LAK gives Au2CdZn in P4/mmm (remark: doubtful) a Fermi-surface average of v$_{F}$ of 13.06 10⁵ m/s.

r2SCAN+rVV10 gives CdI2-type SiS2 in P-3m1 (+0.75% uniaxial strain along [11-20]) a computed electronic band gap of 1.6 eV.

In the lab, MgPt3 (P4/mmm) shows a volume of 14.00 Å³/atom (diffraction). EAM (force field) gives MgPt$_{3}$ in Fmmm, No. 69 an atomic volume of 16 Å3/atom.

PET-MAD-S 1.6 (machine-learned potential) predicts that Cs$_{2}$MgCdAsP in I2$_{1}$2$_{1}$2$_{1}$, No. 24 has a bulk modulus B$_{0}$ of 22 GPa.

HSE06+D3(BJ) gives InNH$_{2}$ in R3m, No. 160 a computed smallest direct gap of 3.263 eV.

DFT-PBEsol predicts that cubic MgO$_{2}$ has a minimum optical phonon frequency ω$_{min}$ at the Γ point (imaginary modes negative) of 217.3 1/cm, a Tr(κ$_{L}$)/3 at room temperature of 35.61 W/m·K and an average κ$_{L}$ at room temperature (isotopically pure) of 37.66 W/m·K.

DSH gives Sn$_{3}$SeS$_{5}$ in R3, No. 146 (uniaxially strained by -1.5% along [11$\bar{2}$0]) a computed electronic band gap of 2.3 eV.

rev-vdW-DF2 predicts that Hf$_{2}$GeN in P6$_{3}$/mmc, No. 194 ((0001) in-plane biaxial strain of -1.2%) has a density of states within about 0.2 eV of the Fermi energy of 0.343 states/eV per atom, an energy difference ΔE with respect to the unstrained lattice of 2.531 meV atom⁻¹ and a half-trace of the in-plane stress tensor (compression negative) of -2.457 GPa.

DFT-PBEsol predicts that epsilon-NiIn in P6/mmm has a ρ(300 K) of 8 μΩ-cm.

TASK predicts that Cu$_{2}$CdSiSeTe$_{3}$ in Cm, No. 8 (-3% [100] uniaxial strain, lateral dimensions fixed) has a computed smallest direct gap of 1.290 eV.

DFT-HSE06 gives Nb2NiSi2 in Immm a minimum optical phonon frequency ω$_{min}$ at the Γ point (imaginary modes negative) of 116.2 1/cm.

MACE-MPA-0 (machine-learned potential) gives InAl$_{2}$BSb$_{4}$ in P3m1, No. 156 an isotropic shear modulus μ (Hill approximation) of 22.30 GPa, a VRH Young's modulus of 58.71 GPa, an elastic constant C$_{11}$ of 79.56 GPa, an elastic constant C$_{12}$ of 36.89 GPa, an elastic constant C$_{13}$ of 35.41 GPa and an elastic constant C$_{33}$ of 109.8 GPa.